compound  symmetry  system  method  remark  result  experiment
cubic CdSe(1 1 0)  F-43m, no. 216  11.0-Å-thick slab  r2SCAN+D4  -  calculated smallest valence-to-conduction band gap at the same k-point 1.589 eV  bulk CdSe (zincblende, F-43m): band gap 1.7 eV (300 K)
In3Se2S  Cm  -  PET-MAD-S 1.6+D3(BJ) (machine-learned potential)  -  average volume per atom 28.2 Å^3/atom  -
NiAs-type PtSn  P63/mmc  -  optB88-vdW  -  near-Fermi-level density of states (DOS, window half-width ≈ 0.2 eV) 0.374 states/eV per atom; average Fermi velocity 9.509 10⁵ m/s  -
Pt3Te2Se4  -  nanosheet  rev-vdW-DF2  -  E_f -0.22 eV per atom  -
CsNbF6(11-20)  R-3, no. 148  4.0-Å-thick slab  rSCAN  -  ionisation energy 9.95 eV  -
L12 MnPt3  -  -  LDA  -  near-Fermi-level density of states (DOS, window half-width ≈ 0.2 eV) 0.898 states/eV per atom; spin polarisation in the vicinity of the Fermi level 36.30 %; highest spin moment of any atom 3.566 Bohr magnetons  ordered moment 3.64 μB (Cu3Au type, for Mn)
beta-FeP4  -  -  PBEsol  -  cell length a 5.025 angstrom; cell parameter along the b axis 10.33 angstrom; length of lattice vector c 11.01 angstrom; density 4.176 g/cm^3; mean distance to the closest neighbouring atom 2.193 angstrom; conventional unit cell angle β 90.91 degrees  a = 5.054, b = 10.407, c = 11.069 Å (crystal structure determination, on the paper's own axes); FeP4 (monoclinic, P21/c): density 4.133 g/cm³
BaAg5  P6/mmm, no. 191  substitutional Zn impurity at the Ag site (6-fold site), 3.33% Zn-doped, under -0.8% (0001) epitaxial strain  PBEsol  -  cell length a 5.687 angstrom; length of lattice vector c 4.572 angstrom; average bond length at the dopant site (6 nearest neighbors) 2.772 angstrom; change in average atomic volume -0.841 %  -
InGaScSb3  I4mm, no. 107  substitutional Hg impurity at the In site, 1 of 5 replaced  r2SCAN  -  near-Fermi-level density of states (DOS, window half-width ≈ 0.4 eV) 0.426 states/eV per atom  -
LiNiSSe(11-20)  P3m1, no. 156  3.5-Å-thick slab  PBEsol  -  vacuum work function 5.37 eV  -
ordered Hf0.5Ti0.5Si(1 0 0)  Pmn21, no. 31  3.7-Å-thick slab  AM05  doubtful: it includes the strain energy of another functional's geometry  specific surface energy 2.14 J/m2  -
MoP(11-20)  P-6m2, no. 187  4.8-Å-thick slab  r2SCAN+rVV10  doubtful: it includes the strain energy of another functional's geometry  specific surface energy 2.61 J/m2  -
bcc Fe(0 0 1)  -  9.9-Å-thick slab  MEAM (force field)  -  specific surface energy 2.51 J/m2  Fe (δ, Im-3m): mean surface energy 2.22 J/m² (high temperature, near melting point)
ordered PtAl0.25Ga1.75  P-43m, no. 215  substitutional Si impurity at the Ga site (site 2 of 3), 1 of 28 replaced  r2SCAN  doubtful  substitution energy E_sub 0.17 eV  -
GaAlN2  P3m1  neutral Al vacancy, 36-atom cell  HSE06@PBE  -  calculated widest gap in the density of states around E_F 1.975 eV; calculated energy gap between occupied and unoccupied states 0.579 eV; net spin magnetic moment per cell 3 Bohr magnetons; highest spin moment of any atom 0.235 Bohr magnetons  -
Li2LuIn  Fm-3m, no. 225  neutral In vacancy, 32-site supercell, all Δμ = 0 relative to the elemental phases  optB88-vdW  -  ΔE_f 3.74 eV  -
MnWO4  P2/c  (001) surface, 10.0 Å film  PBEsol  -  mean distance to the closest neighbouring atom 1.862 angstrom; film thickness (nucleus to nucleus) 9.469 angstrom; minimum atomic pair distance r_min 1.779 angstrom  -
Cs2MgTiBr6  P-3m1, no. 164  -  PET-OMat-S (machine-learned potential)  -  average volume per atom 34.9 Å^3/atom  -
Cu  -  neutral native Cu interstitial, 27-atom simulation cell  r2SCAN  -  largest atomic shift in the host crystal 0.337 angstrom  -
C2As2Te  P-3m1  S substituting for Te, 1 in 7  LDA  -  near-Fermi-level density of states (DOS, window half-width ≈ 0.4 eV) 0.253 states/eV per atom  -
Ti2AlC MAX phase  P63/mmc, no. 194  substitutional Ge impurity at the Al site, x_Ge = 12.5%  PBEsol  -  near-Fermi-level density of states (DOS, window half-width ≈ 0.4 eV) 0.373 states/eV per atom  -
ordered Sc0.75In0.25N(11-20)  R-3m, no. 166  6.4-Å-thick slab  PBEsol  -  E_vac − E_CBM 3.07 eV  -
β-NiAl(1 1 0)  -  6.1-Å-thick slab  PBEsol  -  specific surface energy 1.80 J/m2  -
ordered Hg0.5Zn0.5Se  R3m, no. 160  substitutional Al impurity at the Hg site, biaxially strained by -1% in the (0001) plane ({111} in cubic notation), substituted fraction 1/7  PBEsol  doubtful  substitution energy E_sub -0.90 eV  -
chalcopyrite CuGaS2(1 1 0)  -  11.3-Å-thick slab  PET-OMat-S (machine-learned potential)  -  specific surface energy 0.41 J/m2  -
hexagonal La2O3  P-3m1, no. 164  neutral interstitial Cu atom, 30-atom simulation cell  PBEsol  -  largest atomic shift in the host crystal 0.187 angstrom  -
Y4AgHg2In  R-3m, no. 166  -  LDA  -  near-Fermi-level density of states (DOS, window half-width ≈ 0.2 eV) 1.037 states/eV per atom  -
SnSiGeN4  P21/m, no. 11  -  PBEsol  -  average volume per atom 13.0 Å^3/atom  -
ordered Ge0.5Si2.5N4  R-3m, no. 166  substitutional S impurity at the N site (next to 4 Si), 1 of 16 replaced  MACE-MPA-0 (machine-learned potential)  -  substitution energy E_sub 3.79 eV  -
BaTe  -  (110) film, about 10 Å thick  PBEsol  -  ionisation energy 4.05 eV  -
YSc2N3  P4/mmm, no. 123  neutral Y-on-Sc antisite (site 3 of 3), 48-site supercell, all Δμ = 0 relative to the elemental phases  LDA  -  ΔE_f 0.75 eV  -
MoSiC2  P63mc  -  r2SCAN  -  E_f 0.22 eV per atom  -